Comparing methods with experiment: volume

### KCd6(P3O10)(P2O7)2 (P21/m)
| source | value | notes |
|---|---|---|
| r2SCAN | 12.81 Å³/atom | calculated |
| expt. | 12.64 Å³/atom | 293 K, diffraction |

### β-NaLiSO4 (P31c)
| source | value | notes |
|---|---|---|
| r2SCAN | 11.71 Å³/atom | calculated |
| expt. | 11.83 Å³/atom | 296 K, diffraction |

### NaClO2·3H2O (P-1)
| source | value | notes |
|---|---|---|
| r2SCAN+rVV10 | 9.95 Å³/atom | calculated |
| expt. | 10.80 Å³/atom | diffraction |

### C2H6N4S2 (C2/c)
| source | value | notes |
|---|---|---|
| r2SCAN+rVV10 | 10.76 Å³/atom | calculated |
| expt. | 11.44 Å³/atom | diffraction |

### AlPS4 (P222)
| source | value | notes |
|---|---|---|
| LDA | 23.05 Å³/atom | calculated |
| r2SCAN | 27.39 Å³/atom | calculated |
| PBE+D3(BJ) | 24.39 Å³/atom | calculated |
| expt. | 23.99 Å³/atom | diffraction |

### Er2CuB4O10 (P21/c)
| source | value | notes |
|---|---|---|
| r2SCAN | 8.91 Å³/atom | calculated |
| r2SCAN+U | 8.91 Å³/atom | calculated |
| expt. | 8.94 Å³/atom | diffraction |

### K2Cu3P4O12F4 (P21/c)
| source | value | notes |
|---|---|---|
| r2SCAN+U | 12.79 Å³/atom | calculated |
| r2SCAN | 12.79 Å³/atom | calculated |
| expt. | 12.69 Å³/atom | 120 K, diffraction |

### C8H14Cl2Cu2N4S2 (P21/c)
| source | value | notes |
|---|---|---|
| r2SCAN+rVV10 | 11.22 Å³/atom | calculated |
| expt. | 11.77 Å³/atom | 296 K, diffraction |